TiSn2SiO8 (space group P3m1); PBE0; calculated Eg^dir 5.617 eV
Au2PdIn (space group P4/mmm, #123), -1% biaxial strain in the (001) plane; LDA; mean atomic volume 17 A^3/atom
rock-salt HfN (space group Fm-3m); PBE; D(E) averaged from about 0.2 eV below to about 0.2 eV above EF 0.310 states/eV per atom; average vF 10.70 10⁵ m/s; Voigt–Reuss–Hill shear modulus 160.0 GPa; modulus of elasticity (Hill average) 401.3 GPa; stiffness matrix element C11 594.1 GPa; stiffness matrix element C12 110.6 GPa [observed: shear modulus = 174 GPa (rock salt), Young's modulus = 420 GPa (ceramic, 298 K, stoichiometric, porosity unknown), C11 = 679 GPa (295 K, neutron scattering), C12 = 119 GPa (295 K, neutron scattering)]
SiGe5Sb8 (space group Pm, #6); PET-MAD-S 1.6 (machine-learned potential); lowest optical phonon frequency at Γ (imaginary shown as negative) -39.02 cm-1
NbSiC2 (space group P3m1, #156); PBEsol; D(E) averaged from about 0.2 eV below to about 0.2 eV above EF 0.384 states/eV per atom
half-Heusler TiPtGe, +2.4% uniaxial strain along [001]; PBE; lowest optical phonon frequency at Γ (imaginary shown as negative) 183.3 cm-1; orientationally averaged electronic relative permittivity εr,∞ 20.08; polarization-averaged long-wavelength refractive index 4.481
Cs2PtC2 (space group P-3m1); PBEsol; CBM effective mass 0.31 m₀
Cd7Sn (space group P4/mmm, #123), +1.5% shear strain between [001] and [100]; LDA (remark: doubtful); strain energy -0.184 meV/atom
Sc5AlN6 (space group Cm, #8); PBE (remark: doubtful: it includes the strain energy of another functional's geometry); formation energy -1.7 eV/atom
Nb3V3As2 (space group R32, #155); SevenNet-l3i5 (machine-learned potential); formation energy -0.3 eV/atom
Ba2TiPbO6 (space group Amm2, #38); HSEsol; calculated Eg 1.6 eV
Ta2V3MoC6 (space group P3m1), on the lattice of Ta2Nb3MoC6; PBEsol; calculated Eg 0.0 eV